DFT results

niobium selenide (Nb2Se9) (space group P-1) by r2SCAN+rVV10 (remark: without LO-TO splitting) -> top zone-centre optical mode 327 cm-1
LiBC2O4F2·2H2O (space group P21/c) by r2SCAN+rVV10 (remark: without LO-TO splitting) -> top zone-centre optical mode 3779 cm-1
Mg7Si2O8(OH)6 (space group P63) by DFT-r2SCAN (remark: without LO-TO splitting) -> top zone-centre optical mode 3655 cm-1
BiCoO(PO4) (space group P21/c) by r2SCAN+U (remark: without LO-TO splitting) -> top zone-centre optical mode 1106 cm-1
Ba3MoO6 (space group R-3) by DFT-r2SCAN (remark: without LO-TO splitting) -> top zone-centre optical mode 732 cm-1
kieserite (MgSO4·H2O) by DFT-r2SCAN (remark: without LO-TO splitting) -> top zone-centre optical mode 3327 cm-1 [lab value: highest zone-centre phonon = 3388 cm⁻¹ (powder, 295 K, Raman)]
manganese aluminum oxide (MnAl2O4) (space group Imma) by r2SCAN+U (remark: without LO-TO splitting) -> top zone-centre optical mode 746 cm-1 [lab value: MnAl2O4 (Fd-3m): highest zone-centre phonon = 775 cm⁻¹ (single crystal, Raman)]
nickel vanadium sulfide (NiV3S6) (space group P-1) by DFT-r2SCAN (remark: has imaginary modes; without LO-TO splitting) -> top zone-centre optical mode 369 cm-1
strontium silver fluoride (SrAgF4) (space group I4/mcm) by DFT-r2SCAN (remark: without LO-TO splitting) -> top zone-centre optical mode 443 cm-1
Na2BaTi2Si4O14 (space group Ima2) by DFT-r2SCAN (remark: has imaginary modes; without LO-TO splitting) -> top zone-centre optical mode 1190 cm-1
CsCl-type LiAg (space group Pm-3m) by DFT-r2SCAN (remark: without LO-TO splitting) -> top zone-centre optical mode 323 cm-1
gamma-Co2SiO4 by r2SCAN+U (remark: without LO-TO splitting) -> top zone-centre optical mode 834 cm-1 [lab value: highest zone-centre phonon = 838 cm⁻¹ (Raman)]
La2CoTiO6 (space group P21/c) by r2SCAN+U (remark: without LO-TO splitting) -> top zone-centre optical mode 699 cm-1
C2H3O7PU (space group P21/c) by r2SCAN+rVV10 (remark: without LO-TO splitting) -> top zone-centre optical mode 3100 cm-1
barium hafnium tin oxide (Ba3HfSn2O9) (space group P-3m1) by DFT-r2SCAN (remark: without LO-TO splitting) -> top zone-centre optical mode 783 cm-1
BaAg2SiSe3S (space group Cm) by r2SCAN+rVV10 (remark: has imaginary modes; without LO-TO splitting) -> top zone-centre optical mode 499 cm-1